{"compound": "zinc-blende ZnS", "space_group": "F-43m", "measured": "highest zone-centre phonon = 278 cm⁻¹ (at 16 K, by Raman scattering)", "method": "GGA-PBEsol", "remark": "without LO-TO splitting", "highest optical phonon frequency at Γ [cm^-1]": 278}
{"compound": "CoTe (cobalt(II) telluride)", "space_group": "P63/mmc", "system": "at 2 GPa", "method": "LAK", "electronic density of states near the Fermi level (within about 0.2 eV) [states/eV per atom]": 0.592, "average Fermi velocity [10⁵ m/s]": 3.523}
{"compound": "Hf2Cd", "space_group": "I4/mmm", "method": "r²SCAN", "minimum optical phonon frequency ω_min at the Γ point (imaginary modes negative) [cm^-1]": 85.46}
{"compound": "GeSi4C5", "space_group": "I-4m2", "method": "GFN1-xTB (tight binding)", "average electron effective mass [mₑ]": 0.42}
{"compound": "B2 CoGa", "space_group": "Pm-3m", "system": "-4.5% biaxial strain in the (001) plane, other dimensions held", "method": "r²SCAN", "mean NN distance [angstrom]": 2.390, "d_min(Co–first shell) [angstrom]": 2.390, "longest center-to-vertex distance in the Co coordination polyhedron [angstrom]": 2.390}
{"compound": "TiNbN2", "space_group": "C2/m", "system": "+0.75% uniaxial strain along [010]", "method": "PET-MAD-S 1.6 (machine-learned potential)", "atomic volume [A^3/atom]": 10.2}
{"compound": "TiSe2 (titanium diselenide)", "space_group": "Fm-3m", "system": "at 2 GPa", "method": "LDA", "remark": "doubtful: it includes the strain energy of another functional's geometry", "enthalpy relative to the P42/nmc phase [meV/atom]": 49.78}
{"compound": "RuPt2NiSi4", "space_group": "Pm", "method": "GGA-PBEsol", "net magnetization [Bohr magnetons per atom]": 0.03}
{"compound": "SrPb3", "space_group": "Pm-3m", "system": "+2% biaxial strain in the (111) plane", "method": "GGA-PBEsol", "remark": "doubtful", "average Fermi velocity [10⁵ m/s]": 5.263}
{"compound": "MnZn", "space_group": "Pm-3m", "method": "WC", "enthalpy of formation [eV/atom]": 0.09}
{"compound": "TiVO3", "space_group": "R3c", "system": "on the lattice of TiAlO3", "method": "LDA", "mean NN distance [angstrom]": 1.921, "mean V-site bond distance (CN = 6) [angstrom]": 1.952}
{"compound": "wurtzite magnesium telluride", "system": "+2.4% uniaxial strain along [0001]", "measured": "unstrained MgTe (β, wurtzite, P63mc): band gap = 3.49 eV (direct)", "method": "GGA-PBE", "calculated energy band gap [eV]": 2.25}
{"compound": "CuSe (copper(II) selenide)", "space_group": "P63mc", "method": "PBEsol+D3(BJ)", "calculated energy band gap [eV]": 0.00}
{"compound": "CoNi3Si8", "space_group": "P4/mmm", "method": "GGA-PBE", "unit-cell edge length a [angstrom]": 3.834, "unit cell dimension c [angstrom]": 10.78, "D_calc [g/cm^3]": 4.818, "mean NN distance [angstrom]": 2.329, "d_min(Co–first shell) [angstrom]": 2.325, "longest center-to-vertex distance in the Co coordination polyhedron [angstrom]": 2.325}
{"compound": "MgTeO4", "space_group": "Cmcm", "method": "GGA-PBEsol", "D_calc [g/cm^3]": 4.507, "mean NN distance [angstrom]": 1.866, "unit-cell edge length a [angstrom]": 5.666, "unit cell dimension b [angstrom]": 8.704, "unit cell dimension c [angstrom]": 6.453}
{"compound": "spinel MgLu2S4", "system": "started as Fd-3m", "method": "HSE06@PBE", "calculated energy band gap [eV]": 2.94}
{"compound": "ReBC", "space_group": "P63mc", "method": "LAK", "calculated energy band gap [eV]": 0.00}
{"compound": "Cs2SnBrClI4", "space_group": "I4mm", "system": "-1.5% biaxial strain in the (001) plane", "method": "HSE03", "calculated E_g (direct) [eV]": 0.967}
{"compound": "orthorhombic ZnSiN2", "space_group": "Pna21", "system": "+0.5% uniaxial strain along [100]", "method": "GGA-PBE", "average electron effective mass [mₑ]": 0.33}
{"compound": "TaCr4C5", "space_group": "R-3m", "method": "PET-OMat-S (machine-learned potential)", "bulk modulus B_0 [GPa]": 227}
{"compound": "Y2VPO8", "space_group": "I-4m2", "method": "LDA", "atomic volume [A^3/atom]": 12.1}
{"compound": "ZrIr4Al", "space_group": "F-43m", "method": "SevenNet-l3i5 (machine-learned potential)", "remark": "without LO-TO splitting", "highest optical phonon frequency at Γ [cm^-1]": 248}
{"compound": "CdI2-type hafnium disulfide", "method": "HSE06", "calculated E_g (direct) [eV]": 2.713}
{"compound": "BaCd2S3", "space_group": "Cmmm", "system": "at 2 GPa", "method": "PBE+D3(BJ)", "calculated energy band gap [eV]": 0.00}
{"compound": "Sb2Se2Te", "system": "sheet, +1.5% biaxial strain in its plane", "method": "GGA-PBE", "ionisation energy [eV]": 5.60}
{"compound": "Ni2AuAg", "space_group": "Pmm2", "system": "-3% uniaxial strain along [100], other dimensions held", "method": "GGA-PBEsol", "remark": "doubtful", "electronic density of states near the Fermi level (within about 0.2 eV) [states/eV per atom]": 1.135, "spin polarization near the Fermi level [%]": -52.17}
{"compound": "PbTiO2Se", "space_group": "P4mm", "method": "GGA-PBEsol", "calculated E_g (direct) [eV]": 1.187}
{"compound": "Y2ScInN4", "space_group": "C2/m", "method": "PET-MAD-S 1.6+D3(BJ) (machine-learned potential)", "enthalpy of formation [eV/atom]": -1.61}
{"compound": "Mg2STe", "space_group": "P-4m2", "method": "PW91", "remark": "without LO-TO splitting", "highest optical phonon frequency at Γ [cm^-1]": 298}
{"compound": "6H-silicon carbide", "space_group": "P63mc", "measured": "band gap = 3.0 eV (6H, indirect)", "method": "HSE06@PBE", "calculated energy band gap [eV]": 2.97}
{"compound": "Be2Zn3S4Se", "space_group": "R3m", "system": "+2.4% uniaxial strain along [11-20], other dimensions held", "method": "r²SCAN", "remark": "doubtful", "average electron effective mass [mₑ]": 0.24}
{"compound": "CuFe5Se6", "space_group": "P-3m1", "method": "SevenNet-l3i5 (machine-learned potential)", "atomic volume [A^3/atom]": 16.2}